* Cu5 In1 (C2/m): DFT (PBEsol) V/N 13 A^3/atom
* InAlPSb (P21/m): PET-OMat-S (machine-learned potential) V/N 24 A^3/atom
* Bi1 In1 Lu2 O6 (R3): r2SCAN meta-GGA V/N 14 A^3/atom
* 2H delafossite CuAlO2, (11-20) biaxial strain, ε = -2.4%: MACE-MPA-0+D3(BJ) (machine-learned potential) V/N 10 A^3/atom [lab value: unstrained CuAlO2 (P63/mmc): volume 9.99 Å³/atom (diffraction)]
* F6 Fe1 Sc1 (R-3): r²SCAN+rVV10 V/N 13 A^3/atom
* K1 S2 Tl1 (I4/mcm): DFT-LDA V/N 24 A^3/atom
* Au1 Na1 Te1 (F-43m): AM05 V/N 26 A^3/atom [lab value: Au1 Na1 Te1 (P63/mmc): volume 25.54 Å³/atom (diffraction)]
* As1 Hg1 Sb1 (P3m1): r²SCAN+D4 V/N 26 A^3/atom
* MgY2 (P4/mmm): SOGGA V/N 28 A^3/atom
* L21 NbFe2Al, (110) biaxial strain, ε = -1%: LC-ωPBE V/N 12 A^3/atom
* N6 Ti2 Y3 Zr1 (C2/m): r2SCAN meta-GGA V/N 12 A^3/atom
* Be1 S3 Se1 Zn3 (R3m): SOGGA V/N 18 A^3/atom
* Ca2 Ni1 Pd1 Zn1 (Imm2), under 10 GPa: vdW-DF-cx V/N 17 A^3/atom
* ordered Ba0.5Ca0.5S (R-3m): PBEsol+D3 V/N 27 A^3/atom
* Br4 K1 Pd1 Rb1 (Pmmm), under 6 GPa: DFT (PBEsol) V/N 27 A^3/atom
* Na1 P1 Sr1 (P4/nmm): r2SCAN meta-GGA V/N 33 A^3/atom
* Cu2 Nb3 (I4/mmm): HSE12s V/N 16 A^3/atom
* ordered In0.8Al0.2As0.2P0.8 (R3m): PET-MAD-S 1.6+D3(BJ) (machine-learned potential) V/N 25 A^3/atom
* Ag2 Be1 Se2 Sn1 Te2 (C2): CAM-B3LYP V/N 28 A^3/atom
* zinc-blende AlN: optPBE-vdW V/N 11 A^3/atom [lab value: AlN (P63mc): volume 10.43 Å³/atom (diffraction)]
* Cr2 V1 (Fd-3m): SevenNet-l3i5 (machine-learned potential) V/N 12 A^3/atom
* N1 W1 Zr1 (Imma): r²SCAN+SOC V/N 14 A^3/atom
* Hf1 In1 Ti1 Zn1 (P4mm), (001) biaxial strain, ε = +2.4%: DFT-LDA V/N 17 A^3/atom
* Li1 Pd2 Sn1 (Fm-3m): BEEF-vdW V/N 16 A^3/atom [lab value: volume 15.36 Å³/atom (diffraction)]